* Fe₃In₃Sn₄ (Im3̄m): DFT (r2SCAN) shear modulus 34 GPa, Young's modulus 87 GPa
* spinel ZFO: DFT (r2SCAN) shear modulus 71 GPa, Young's modulus 188 GPa [experiment: shear modulus = 62.5 GPa (single crystal, Hill average of ultrasonic elastic constants of Watanabe et al.)]
* SrCu₂O₃ (Cmmm): r²SCAN+U shear modulus 52 GPa, Young's modulus 134 GPa
* cubic double perovskite strontium magnesium tungstate, spin-paired calculation: DFT (r2SCAN) shear modulus 94.5 GPa, Young's modulus 234 GPa
* RbAuO2 (Cmcm): DFT (r2SCAN) shear modulus 14 GPa, Young's modulus 38 GPa
* MnNiAl₂ (P4/mmm): DFT (r2SCAN) shear modulus 77 GPa, Young's modulus 187 GPa
* Zr3RuO (Cmcm): DFT (r2SCAN) shear modulus 73.9 GPa, Young's modulus 193 GPa
* LiRh₂Bi (Fm3̄m): r²SCAN+rVV10 shear modulus 27 GPa, Young's modulus 77 GPa
* MgMo₂O₄ (Fd3̄m): r²SCAN+U+rVV10 shear modulus 41 GPa, Young's modulus 113 GPa
* Li₂BaSiS₄ (I4̄2m): DFT (r2SCAN) shear modulus 24 GPa, Young's modulus 61 GPa
* Zr₂Ir₆B (Fm3̄m): DFT (r2SCAN) shear modulus 154 GPa, Young's modulus 392 GPa
* 24R-SiC (R3m): r²SCAN+rVV10 shear modulus 203 GPa, Young's modulus 470 GPa [experiment: SiC (6-layer polytype, P63mc): Young's modulus = 421 GPa (ceramic, 298 K, densified with 0.5 wt% B4C and 2 wt% C, mostly 6H with some 15R); SiC (phase not stated): shear modulus = 169 GPa (296 K, listed among synthetic fibers)]
* Fe₅Ni₄ (I4/mmm): DFT (r2SCAN) shear modulus 66 GPa, Young's modulus 177 GPa
* ordered Ba₀.₅Sr₀.₅F₂ (I4₁/amd): DFT (r2SCAN) shear modulus 29 GPa, Young's modulus 77 GPa
* LaCuNb₂O₇ (P4/mmm): DFT (r2SCAN) shear modulus 28 GPa, Young's modulus 79 GPa
* LiSc₂O₃ (C2/m): DFT (r2SCAN) shear modulus 100 GPa, Young's modulus 245 GPa
* α-cesium monoantimonide (P2₁2₁2₁): DFT (r2SCAN) shear modulus 5 GPa, Young's modulus 13 GPa
* Sc4FeAl3 (P4/mmm): DFT (r2SCAN) shear modulus 37 GPa, Young's modulus 97 GPa
* Sc4Te5Se (C2/m): DFT (r2SCAN) shear modulus 28 GPa, Young's modulus 68 GPa
* Fe₃Al₂Si₃ (P1̄): DFT (r2SCAN) shear modulus 132 GPa, Young's modulus 321 GPa [experiment: shear modulus = 102 GPa (polycrystal, 98% dense, ultrasonic sound velocities), Young's modulus = 249 GPa (polycrystal, 98% dense, ultrasonic sound velocities)]
* Sr2CuNiN2 (P21/c): DFT (r2SCAN) shear modulus 36 GPa, Young's modulus 94 GPa
* TaMoN (P4/nmm): DFT-PBEsol shear modulus 183 GPa, Young's modulus 463 GPa
* Zr₆C₃O₂ (C2/m): DFT (r2SCAN) shear modulus 117 GPa, Young's modulus 292 GPa
* NdAu3In3 (Pmmn): DFT (r2SCAN) shear modulus 25 GPa, Young's modulus 67.3 GPa